Simulation summary

Calculations on GeSi2N4 (space group Pm) (ε_biax = -1% in the (001) plane) with GFN1-xTB (tight binding) yield a reciprocal of the direction-averaged inverse hole effective mass of 1.930 m_e, a strain energy of 2.292 meV atom⁻¹ and a mean in-plane normal stress in the tension-positive convention of -3.126 GPa.
Calculations on PbSi11 (space group P3m1) with SevenNet-l3i5 (machine-learned potential) yield a bulk modulus B of 71 GPa.
Calculations on AlB2N2P (space group Cm) (in the unit cell of GaB2N2P) with PBEsol yield a mean nearest-neighbour (NN) spacing of 1.545 Å and an average Al-site bond length (2 nearest neighbors) of 1.800 Å.
Calculations on TiAu2 (space group I4/mmm) (-0.8% biaxial strain in the (001) plane) with r2SCAN yield a total magnetic moment per atom of 0.19 μB/atom.
With PBE, we obtain for a 2D form of GeS (under an in-plane biaxial strain of +1%) a calculated minimum vertical band gap of 1.953 eV.
Calculations on Fe5Co3Pt2 (space group P4/mmm) with PBE yield a D(E) averaged from about 0.2 eV below to about 0.2 eV above E_F of 0.733 states/eV per atom, a spin polarisation near the Fermi level of -57.25 % and a highest spin magnetic moment among all atomic sites of 3.017 μ_B.
With r2SCAN, we obtain for HgZn7SeTe7 (space group Pm) (under uniaxial strain of -2% in the [001] direction) an atomic volume of 28.3 Å³/atom.
Calculations on CoNiGeSi (space group Pmn2_1) (ε_biax = -2.4% in the (001) plane) with LDA yield a calculated bandgap of 0.00 eV.
With LDA, we obtain for Mn3Ru3In2C2 (space group P4mm) a D(E) averaged from about 0.2 eV below to about 0.2 eV above E_F of 0.780 states/eV per atom, a spin polarisation near the Fermi level of -11.40 % and a highest spin magnetic moment among all atomic sites of 2.182 μ_B.
With MACE-MPA-0 (machine-learned potential), we obtain for BaHfO2 (space group R3m) an atomic volume of 20.0 Å³/atom.
Calculations on NaPAsI (space group P4mm) with PBEsol+SOC (remark: doubtful: it includes the strain energy of another functional's geometry) yield a ΔE_f of -0.21 eV atom⁻¹.
Calculations on MgCo2O3 (space group P3m1) with CHGNet 0.3.0 (machine-learned potential) (remark: not the ground state) yield an atomic volume of 12.3 Å³/atom.
With rigid-ion Morse (force field), we obtain for SnSi3O8 (space group C2) (under uniaxial strain of +1.5% in the [010] direction) a strain energy of 0.245 meV atom⁻¹ and an axial stress under uniaxial loading (tensile positive) of 0.385 GPa.
Calculations on Ti2S2SeTe (space group P3m1) with HSE06 yield a calculated bandgap of 0.00 eV.
With rSCAN, we obtain for KBe2BO3F2 (space group R32) (relaxed from C2) (remark: doubtful: it includes the strain energy of another functional's geometry) a ΔE_f of -3.09 eV atom⁻¹.
Calculations on Ga2NP (space group R3m) with PBE yield an atomic volume of 16.2 Å³/atom.
Experimentally, unstrained ZrN (Fm-3m) has a band gap of 0 eV (a metal, no gap). Calculations on ZrN (space group P63/mmc) (-1.5% biaxial strain in the (0001) plane) with PBEsol yield a calculated bandgap of 0.00 eV.
Experiment gives Ga2S3 (Cc) a highest zone-centre phonon of 411 cm⁻¹ (powder, infrared spectroscopy). With LDA, we obtain for Ga2S3 (space group R-3c) (remark: without LO-TO splitting) a highest Γ-point phonon frequency of 376 1/cm.
Calculations on layered LiRhO2 with MACE-MPA-0 (machine-learned potential) yield a C44 of 34.91 GPa, a Poisson's ratio ν_H in the Hill approximation of 0.344, a speed of sound (longitudinal, polycrystalline) of 5.377 km/s, a polycrystalline transverse sound velocity of 2.622 km/s and a θ_D^el of 410.1 K.
Calculations on cubic CaZrO3 (space group Pm-3m) with GW (G0W0@PBEsol) yield a calculated bandgap of 4.97 eV.
With PBEsol, we obtain for La2AuCuSe4 (space group Pma2) (-2.4% biaxial strain in the (001) plane) a strain energy of 7.678 meV atom⁻¹ and a mean in-plane normal stress in the tension-positive convention of -2.183 GPa.
Calculations on Ag2CdGeSe4 (space group I-42m) with PBE yield a C44 of 20.11 GPa, a Poisson's ratio ν_H in the Hill approximation of 0.358, a speed of sound (longitudinal, polycrystalline) of 3.479 km/s, a polycrystalline transverse sound velocity of 1.635 km/s and a θ_D^el of 182.0 K.
With PBEsol, we obtain for GeSiN2O (space group P2_1) (ε_biax = +2.4% in the (001) plane) a lattice parameter a of 5.500 Å, a b-axis length of 5.109 Å, a cell length c of 5.346 Å, a density ρ of 3.598 g/cm^3, a mean nearest-neighbour (NN) spacing of 1.708 Å and a d_min(Ge–first shell) of 1.775 Å.
With PBEsol, we obtain for Al4PAs3 (space group R3m) a density ρ of 3.387 g/cm^3, a mean nearest-neighbour (NN) spacing of 2.423 Å, a lattice parameter a of 3.980 Å, a cell length c of 38.99 Å and an average Al-site bond length (4 nearest neighbors) of 2.437 Å.